Formula & Symmetry & Functional & Remark & Computed band gap [eV] & experiment \\
\hline
AgAsO$_{3}$ & P-1 & DFT-PBEsol & - & 0.35 & - \\
CoLi$_{3}$O$_{4}$ & P2/c & r2SCAN+U+rVV10 & - & 0.50 & - \\
InCuTe$_{2}$ & Pna2$_{1}$ & DFT-PBE & - & 0.00 & InCuTe2 (I-42d): band gap = 1.06 eV \\
Lu6MnGe2 & P-62m & DFT-r2SCAN & - & 0.00 & - \\
HgO & I4$_{1}$/acd & DFT-HSE06 & - & 2.76 & HgO (montroydite, Pnma): band gap = 1.9 eV \\
V$_{2}$ScNiO$_{8}$ & P-1 & r2SCAN+U & - & 0.95 & - \\
Al$_{2}$RaSe$_{4}$ & C2 & HSEsol & - & 3.45 & - \\
Na2CoSi4O10 & P-1 & r2SCAN+U & - & 3.68 & - \\
NaAu3Tl2As2 & R3m & r2SCAN+rVV10 & - & 0.14 & - \\
RbAs & P2$_{1}$2$_{1}$2$_{1}$ & DFT-HSE06 & - & 1.29 & - \\
Al$_{4}$LaKSi$_{4}$ & P-3m1 & DFT-r2SCAN & - & 0.00 & - \\
HgSO4 & C2 & r2SCANh & - & 3.62 & HgSO4 (Pmn21): band gap = 4.13 eV (298 K, UV-Vis-NIR transmittance) \\
K2MgHfS4 & P2/m & DFT-HSE06 & - & 2.31 & - \\
Zr$_{3}$I$_{5}$Cl & P2$_{1}$/m & DFT-HSE06 & - & 0.38 & - \\
SmBaAgSe$_{3}$ & Cmcm & DFT-PBE & 4f levels left out & 1.31 & - \\
SnCsIO$_{6}$ & P312 & DFT-r2SCAN & - & 3.08 & - \\
TlYO2Cl2 & Pmmn & DFT-r2SCAN & - & 1.11 & - \\
Pb$_{2}$BaF$_{6}$ & Immm & PBE0 & - & 6.58 & - \\
Cs2MgSnTe4 & I-42m & DFT-HSE06 & - & 1.84 & - \\
D023 TlPd$_{3}$ & - & DFT-r2SCAN & - & 0.00 & - \\
ReGaBeO$_{6}$ & P1 & r2SCAN+rVV10 & - & 3.84 & - \\
TiPbBa$_{2}$O$_{6}$ & Amm2 & r2SCANh & - & 1.63 & - \\
CoBC$_{4}$N$_{4}$ & P4$_{2}$/mmc & DFT-r2SCAN & - & 1.48 & - \\
Ba2HgWO6 & I4/m & DFT-HSE06 & - & 3.40 & - \\
Mn$_{3}$Ag$_{2}$F$_{12}$ & C2 & DFT-PBE & - & 0.00 & - \\
LiOH·2H2O & Fdd2 & DFT-HSE06 & - & 6.63 & - \\
Al(SeO$_{3}$)Br·6H$_{2}$O & R3 & DFT-r2SCAN & - & 5.13 & - \\
TlCd$_{2}$BaSb$_{3}$ & Imm2 & r2SCAN+rVV10 & - & 0.20 & - \\
NbAu$_{3}$Te$_{4}$ & P-42m & DFT-HSE06 & - & 0.43 & - \\
CsBF$_{4}$ & I4$_{1}$/amd & an optimally tuned hybrid with spin-orbit coupling & - & 13.99 & - \\
Al$_{2}$La$_{2}$SrO$_{7}$ & I4/mmm & r2SCANh & - & 3.86 & - \\
double perovskite BiLaSr$_{2}$O$_{6}$ & - & DFT-PBE & - & 1.80 & - \\